{"compound": "Th₂COTe", "space_group": "P3m1", "method": "r2SCAN+rVV10", "V/N [Å3/atom]": 22}
{"compound": "Co₄Rh₅Pt", "space_group": "Amm2", "method": "DFT-r2SCAN", "V/N [Å3/atom]": 13}
{"compound": "Bi₂ZnZrO₆", "space_group": "P2₁/c", "method": "r2SCAN+rVV10", "V/N [Å3/atom]": 14}
{"compound": "Zn3InGaN4", "space_group": "Pca21", "method": "DFT-r2SCAN", "V/N [Å3/atom]": 12}
{"compound": "B1 magnesium sulfide", "method": "DFT-r2SCAN", "V/N [Å3/atom]": 18, "experimental value": "volume = 17.61 Å³/atom (diffraction)"}
{"compound": "LaV3O6", "space_group": "Cmcm", "method": "r2SCAN+U", "V/N [Å3/atom]": 13}
{"compound": "CrAgGe2", "space_group": "Amm2", "method": "DFT-r2SCAN", "V/N [Å3/atom]": 19}
{"compound": "SrC3", "space_group": "P63/mmc", "method": "r2SCAN+rVV10", "V/N [Å3/atom]": 14}